Calculated properties

formula & symmetry & case & method & theoretical band gap [eV] & experiment \\
\hline
B1 magnesium selenide & - & - & DFT (PBEsol) & 1.8 & MgSe (zinc blende, F-43m): band gap = 4.05 eV (300 K) \\
trigonal Mg1 Sr2 Te3 & P$\bar{3}$m1, No. 164 & P$\bar{3}$m1 site ordering, fraction of unlike pairs = 17% & DD-r²SCANH & 2.3 & - \\
orthorhombic ordered Ge$_{0.5}$Si$_{0.5}$O$_{2}$ & Cmmm, No. 65 & in the unit cell of SnSiO$_{4}$ & GW (G0W0 from r²SCAN) & 3.7 & - \\
monoclinic Na2 O3 Pt1 & C2/m, No. 12 & - & hybrid DFT (HSE06) & 3.1 & - \\
CCl2F3I & Cmce & +1.2% uniaxial strain along [001] & SOGGA11-X & 5.3 & - \\
C6H12Cl2HgN4O3 & P-1 & - & DD-r²SCANH & 6.3 & - \\
tetragonal Al4 Co1 Ge2 Sc2 & I4/mmm, No. 139 & -1.2% isotropic strain within the (100) plane & DFT (PBEsol) & 0.0 & - \\
cubic Ca6 O1 Tl2 & Fm$\bar{3}$m, No. 225 & - & HISS & 0.0 & - \\
cubic Co7 Mn1 & Fm$\bar{3}$m, No. 225 & - & PBEsol+DMFT & 0.0 & - \\
orthorhombic Ag4 Co1 & Ibam, No. 72 & under uniaxial strain of +0.75% in the [100] direction & hybrid DFT (HSE06) & 0.0 & - \\
tetragonal Mn1 Pt1 Ti1 Zn1 & I$\bar{4}$m2, No. 119 & - & DFT (r2SCAN) & 0.0 & - \\
tetragonal Cr1 Ni6 Pb1 & P4/mmm, No. 123 & - & DFT (r2SCAN) & 0.0 & - \\
triclinic Bi2 C15 O15 W3 & P$\bar{1}$, No. 2 & pressure: 1 GPa & hybrid DFT (HSE06) & 2.6 & - \\
C & Fd-3m & - & r²SCANh & 5.1 & band gap = 5.47 eV (diamond II) \\
trigonal Ge2 Pt2 Zn1 & P$\bar{3}$m1, No. 164 & - & hybrid DFT (HSE06) & 0.0 & - \\
C20H14S2 & P21/c & - & GLLB-SC & 1.9 & - \\
Pb2SiS4 & P21/m & - & hybrid DFT (HSE06) & 2.6 & - \\
monoclinic Cu1 Mo1 P2 Se6 & C2, No. 5 & - & hybrid DFT (HSE06) & 1.2 & - \\
monoclinic Hf1 S3 Se5 Zr3 & Cm, No. 8 & applied [010]–[100] shear of +3% & HSE06+D3 & 1.1 & - \\
tetragonal Ac2 Hf1 N2 Te2 & I4/mmm, No. 139 & - & hybrid DFT (HSE06) & 1.5 & - \\
rhombohedral Cd1 Pb2 Sn1 Te4 & R3m, No. 160 & pressure: 2 GPa & hybrid DFT (HSE06) & 0.4 & - \\
monoclinic C$_{3}$H$_{6}$CrN$_{2}$O$_{6}$ & P2$_{1}$/m, No. 11 & - & SG4 & 1.4 & - \\
rhombohedral Be2 Cd3 Se4 Te1 & R3m, No. 160 & - & hybrid DFT (HSE06) & 0.9 & - \\
cubic strontium titanium trioxide & - & (111) in-plane biaxial strain of +2.4%, no out-of-plane cell relaxation & DD-r²SCANH & 3.5 & unstrained SrTiO3 (cubic perovskite, Pm-3m): band gap = 3.2 eV \\
orthorhombic P14 Sn1 Zn1 & Pnma, No. 62 & uniaxial ε_[010] = +3%, ε$_{⊥}$ = 0 & DFT (PBEsol) & 0.7 & unstrained P14 Sn1 Zn1 (Pnma): band gap = 1.6 eV \\
monoclinic As1 Ga4 N1 P2 & Cm, No. 8 & under uniaxial strain of -1.5% in the [001] direction & HSE12 & 0.8 & - \\
Nb3VSe10 & Pm & +2% biaxial strain in the (001) plane, other dimensions held & HSE06+D3(BJ) & 0.5 & - \\
monoclinic Ba3 Hf1 P6 Zr2 & C2/m, No. 12 & - & DFT (PBEsol) & 0.0 & - \\
ZrHfCu & I4mm & - & DFT (PBEsol) & 0.0 & - \\
Ru6Pt6CuNi3 & Fmm2 & on the lattice of Ru6Co6CuNi3 & BEEF-vdW & 0.0 & - \\
monoclinic Ba1 Br2 Hg1 O2 Pb1 & Cm, No. 8 & - & DD-r²SCANH & 4.7 & - \\
monoclinic Mo1 Pt1 Sn1 Te6 & Cm, No. 8 & - & hybrid DFT (HSE06) & 0.0 & - \\